Task: estimate the BLYP result for tetragonal BaSiN₂ (I-42d) (biaxially strained by +0.8% in the (110) plane).
Answer: volume 15.6 Å³ per atom
In experiments on unstrained BaSiN2 (Cmce), the volume is 15.09 Å³/atom (150 K, diffraction).

Task: estimate the HSE06 hybrid DFT result for tetragonal ordered Mg₀.₅Zn₀.₅Te (P-4m2) (remark: doubtful: it includes the strain energy of another functional's geometry).
Answer: energy of mixing from ZnTe and MgTe in the F-43m structure 12.05 meV/atom

Q: What does DFT (PBEsol) give for Ni3InAl2 (P4/mmm) (remark: without LO-TO splitting)?
A: The highest zone-center phonon frequency is 352 cm⁻¹.

Q: What does r2SCAN meta-GGA give for tetragonal KBiZr₂O₆ (P4mm)?
A: The lowest optical phonon at the zone centre (negative if imaginary) is -40.93 cm⁻¹.

Q: What does r2SCAN meta-GGA give for ZrCoAs (F-43m)?
A: The lowest optical phonon at the zone centre (negative if imaginary) is 218.0 cm⁻¹, the mean lattice thermal conductivity at 300 K is 21.16 W/(m K) and the mean lattice thermal conductivity at 300 K with a single isotope of each element is 21.86 W/(m K).

Q: What does SevenNet-0 (machine-learned potential) give for orthorhombic Ca₂ThTeS₃ (Amm2)?
A: The bulk modulus is 33 GPa.

Q: What does SOGGA give for tetragonal CaSn₂Sb (P4/mmm)?
A: The volume is 25.7 Å³ per atom.

Q: What does DFT (PBEsol) give for tetragonal ZnCd₂HgS₄ (P-42m)?
A: The longitudinal speed of sound in a polycrystal is 4.092 km/s, the transverse speed of sound in a polycrystal is 1.923 km/s and the elastic Debye temperature is 225.5 K.